First-principles data

When Mn6AgNi in #123 is calculated with DFT-PBEsol (remark: doubtful), the magnetic moment is 0.40 μ_B/atom.
When Hf5SiN8 in #82 is calculated with DFT-PBE, the direction-averaged hole mass m_h (harmonic mean) is 1.426 m_e.
We ran MACE-MPA-0 (machine-learned potential) on La3YN in #221 (using the La3InN cell parameters) (remark: without LO-TO splitting) and found that its maximum zone-center phonon frequency (no LO-TO splitting) is 189 1/cm.
We ran DFT-PBEsol on ordered In0.5Ga0.5As in #156 (using the InGaSb2 cell parameters) and found that its compression modulus is 17 GPa.
When SnZnSSe in P-6m2 (at 2 GPa) is calculated with DFT (LDA), the calculated minimum vertical band gap is 0.823 eV.
We ran SevenNet-0 (machine-learned potential) on Ca2SbPS6 in #225 and found that its enthalpy of formation is -0.60 eV per atom.
We ran PET-MAD-S 1.6+D3(BJ) (machine-learned potential) on AuScCl4 in #12 (remark: without LO-TO splitting) and found that its maximum zone-center phonon frequency (no LO-TO splitting) is 322 1/cm.
When double perovskite caesium silver antimony chloride is calculated with PW91, the calculated minimum vertical band gap is 2.349 eV.
We ran DFT (LDA) on BiTeCl in P63mc (+1.5% uniaxial strain along [0001]) and found that its calculated VBM–CBM gap is 1.03 eV. In the lab, unstrained BiTeCl (polar hexagonal layered, P63mc) shows a band gap of 0.7 eV (optical spectroscopy).
When Ta5NbC6 in P-3m1 is calculated with DFT-r2SCAN (remark: doubtful: it includes the strain energy of another functional's geometry), the enthalpy of formation is -0.73 eV per atom.
When CrB-type nickel monoboride (uniaxial [001] strain of -0.75%) is calculated with DFT-PBEsol, the density of states within about 0.2 eV of the Fermi energy is 0.280 states/eV per atom, the mean Fermi velocity ⟨v_F⟩ is 4.759 10⁵ m/s, the total energy per atom referenced to zero strain is 0.401 meV/atom and the uniaxial stress (tension positive) is -2.073 GPa.
We ran DFT-r2SCAN on double perovskite barium nickel tungstate and found that its V/N is 13.2 Å3/atom. In the lab, it shows a volume of 13.12 Å³/atom (diffraction).
When CrMnSi2 in P21 is calculated with DFT-PBE, the magnetic moment is 0.53 μ_B/atom.
When ordered Sn0.5Ge1.5SiN4 in #6 is calculated with HSE06@PBE, the calculated VBM–CBM gap is 3.40 eV.
We ran DFT-PBEsol on Sn3GeO8 in C2/m (+1% biaxial strain in the (001) plane) and found that its electron effective mass m* is 0.17 m_e.
We ran DFT-PBEsol on Al2BN3 in #156 (at 8 GPa) and found that its V/N is 8.8 Å3/atom.
When ordered Ba0.5Sr0.5Zr0.5Ti0.5O3 in #216 (+2% (001) biaxial strain) is calculated with optB88-vdW, the calculated minimum vertical band gap is 2.257 eV.
We ran DFT-PBEsol on SiC (carborundum) in #187 (remark: doubtful: it includes the strain energy of another functional's geometry) and found that its enthalpy of formation is 0.29 eV per atom. Measurements on SiC (β, cubic, F-43m) find a formation enthalpy of -65.3 kJ/mol (298 K).
We ran DFT (LDA) on zinc-blende ZnSe (remark: doubtful: it includes the strain energy of another functional's geometry) and found that its E − E_WZ is -5.53 meV/atom.
When GeTiO4 in P312 (+0.5% biaxial strain in the (0001) plane) is calculated with HSEsol, the calculated VBM–CBM gap is 5.65 eV.
When Pb4SSeTe2 in C2/m (-1.5% uniaxial strain along [100]) is calculated with PET-OMat-S (machine-learned potential), the V/N is 31.7 Å3/atom.
We ran PET-OMat-S (machine-learned potential) on InAgO in Cmme (at 15 GPa) (remark: doubtful: it relaxed to a cell whose proportions differ from the given one's by over 8%) and found that its V/N is 15.5 Å3/atom.
When Lu in P63/mmc is calculated with DFT-PBEsol, the lowest Γ-point phonon frequency excluding acoustic modes (imaginary reported as negative) is 72.60 1/cm.
We ran DFT-PBEsol on In5Ga3Te8 in C2 (+1.6% biaxial strain in the (100) plane) and found that its total energy per atom referenced to zero strain is 2.255 meV/atom and its mean in-plane normal stress in the tension-positive convention is 0.872 GPa.
We ran DFT-HSE06 on a sheet of MoSeTe (+0.5% equibiaxial in-plane strain) and found that its calculated minimum vertical band gap is 1.753 eV.
When CuInSe2 (copper indium selenide) in #115 (+2% (001) biaxial strain) is calculated with PBEsol+D3, the total energy per atom referenced to zero strain is 3.231 meV/atom and the mean in-plane normal stress in the tension-positive convention is 1.059 GPa.
We ran PET-OMat-S (machine-learned potential) on PdNiSi4 in #166 (remark: doubtful: it relaxed to a cell whose proportions differ from the given one's by over 8%) and found that its V/N is 14.8 Å3/atom.
When Ag2Ni3Sn2 in #8 is calculated with DFT-PBEsol, the enthalpy of formation is 0.00 eV per atom.
When NiO (nickelous oxide) in #131 (uniaxial [100] strain of +2%) is calculated with DFT-r2SCAN (remark: without LO-TO splitting), the maximum zone-center phonon frequency (no LO-TO splitting) is 706 1/cm. In the lab, unstrained NiO (R-3m) shows a highest zone-centre phonon of 398.6 cm⁻¹ (295 K, infrared reflectivity).
We ran DFT-PBE on Fe6GaSn in #123 and found that its calculated VBM–CBM gap is 0.00 eV.
When FePtNi2 in #12 is calculated with EAM (force field), the Hill shear modulus is 58.28 GPa, the E_VRH is 158.5 GPa, the ν_H is 0.360, the longitudinal wave speed c_L in a polycrystal is 4.495 km s⁻¹, the transverse acoustic velocity v_T in polycrystalline form is 2.104 km s⁻¹ and the Debye temperature from elastic wave velocities is 311.4 K.
We ran DFT-PBEsol on L12 Pd3Fe in Pm-3m and found that its Debye temperature from elastic wave velocities is 367.8 K.